DFT results

According to r²SCAN+SOC, the (100) surface of LaPd2SbP (P4/nmm) (6.7 Å film) has a surface energy σ of 0.97 J/m^2.

According to r²SCAN+SOC, trigonal Cs1 Te1 Tl1 (P3m1) has an E_form of -0.78 eV/atom.

At the DFT-r2SCAN level, a (11-20) film of As2 Cr1 La1 (around 8 Å in thickness, indices relative to the ordered structure's axes, outermost La exchanged for Y) shows a net magnetization of 0.95 μB/atom.

At the DFT-HSE06 level, the (110) surface of Ru4FeGa5 (P4/mmm) (4.2 Å film) (remark: doubtful) shows a work function φ of 4.67 eV.

At the optB86b-vdW level, a neutral Ir-on-Ga antisite defect (IrGa) in tetragonal Ga1 Ir1 Zr4 (P4/mcc) (24 atoms per supercell) shows an electronic density of states near the Fermi level (within about 0.4 eV) of 1.232 states/eV per atom.

At the rMS-RPBEl level, cubic H6 Ru1 Sr2 (Fm-3m) shows a cell volume per atom of 12.6 A^3/atom. In experiments on H6 Ru1 Sr2 (Fm-3m), the volume is 12.19 Å³/atom (diffraction).

According to PET-OMAD-S+D3(BJ) (machine-learned potential), a neutral Te vacancy (VTe) (site 1 of 5) in monoclinic Se1 Te5 Zn6 (Pm) (24-atom supercell, elemental reference states) has a defect formation enthalpy ΔHf of 3.15 eV.

According to PBEsol+SOC, a (100)-oriented surface of tetragonal Co5 Fe1 Ni2 (I4/mmm) (3.5 Å thick film) has a net magnetization of 1.69 μB/atom.

At the DFT-PBEsol level, Cd4HgS2Te3 (Cm) (remark: doubtful: the gap is so narrow that the bands may be inverted) shows an electron effective mass m* of 0.04 m_0.

At the optB88-vdW level, Y at the Ca position (YCa) in scheelite CaWO4 (12.5% Y doping) shows a net spin magnetic moment per cell of 1 μB and a largest atomic spin magnetic moment of 0.267 μB.

According to PBEsol+U, a (010)-oriented surface of double perovskite In2MnNiO6 (10.6 Å thick film) (remark: doubtful: it includes the strain energy of another functional's geometry) has a surface energy σ of 1.60 J/m^2.

According to DFT (LDA), a sheet of HgTeSe2 (C2/m) (1 layer) has an EA of 4.13 eV.

At the mBJ level, Ti substituting for Mo (site 1 of 2) in beta-MgMoO4 (C2/m) (1 in 4) shows a net spin magnetic moment per cell of 2 μB and a largest atomic spin magnetic moment of 0.779 μB.

According to DFT-r2SCAN, a (100)-oriented surface of monoclinic Ir1 Mo3 Pt2 (P2/m) (4.9 Å thick film) has an electronic density of states near the Fermi level (within about 0.2 eV) of 0.747 states/eV per atom.

According to MS-PBEl, TiNiAl5 (P4/mmm) has an electronic density of states near the Fermi level (within about 0.4 eV) of 0.454 states/eV per atom.

According to DFT-PBEsol, a (100)-oriented surface of monoclinic As2 Ga1 In5 Sb4 (C2) (6.7 Å thick film) has a calculated Eg (direct) of 0.368 eV.

According to rev-vdW-DF2, trigonal Mo1 Ta3 W2 (P3m1) (remark: doubtful: it includes the strain energy of another functional's geometry) has an E_form of -0.08 eV/atom.

According to DFT-PBEsol, rhombohedral Al1 Ba2 Mg3 (R-3m) has an electronic density of states near the Fermi level (within about 0.4 eV) of 0.806 states/eV per atom.

At the DFT-PBEsol level, monoclinic Fe1 Ni3 Pt3 (Cm) shows an electronic density of states near the Fermi level (within about 0.4 eV) of 1.222 states/eV per atom, a spin polarisation near the Fermi level of -48.32 % and a largest atomic spin magnetic moment of 2.842 μB.

At the r²SCAN+rVV10 level, Mn at the Co position (MnCo) in monoclinic B2 Co1 Fe1 Ni2 (Cm) (on 1 of 6 sublattice sites) shows an electronic density of states near the Fermi level (within about 0.4 eV) of 0.637 states/eV per atom, a spin polarisation near the Fermi level of -56.58 %, a net spin magnetic moment per cell of 28.11 μB and a largest atomic spin magnetic moment of 3.011 μB.

At the DFT-r2SCAN level, cubic Mo5 Ta3 (Im-3m) shows an electronic density of states near the Fermi level (within about 0.4 eV) of 0.544 states/eV per atom, a Hill shear modulus of 97.36 GPa, an aggregate Young's modulus Y (VRH) of 258.4 GPa, an elastic tensor component C11 of 435.9 GPa, an elastic tensor component C12 of 156.1 GPa and an elastic tensor component C44 of 76.11 GPa.

According to HSE06+D3(BJ), Al at the Ga position (AlGa) (site 2 of 4) in monoclinic Ga4 In4 Se1 Te7 (Pm) (on 1 of 8 sublattice sites) (remark: doubtful: it includes the strain energy of another functional's geometry) has a substitution energy E_sub of -0.02 eV.

At the DFT (LDA) level, a (100)-oriented surface of monoclinic Au4 In1 Pd1 (C2/m) (17.4 Å thick film) shows a calculated Eg of 0.00 eV.

At the SOGGA level, Te at the Cl position (TeCl) in orthorhombic Ag2 Cl1 F2 (Fddd) (on 1 of 6 sublattice sites) shows an electronic density of states near the Fermi level (within about 0.4 eV) of 0.514 states/eV per atom.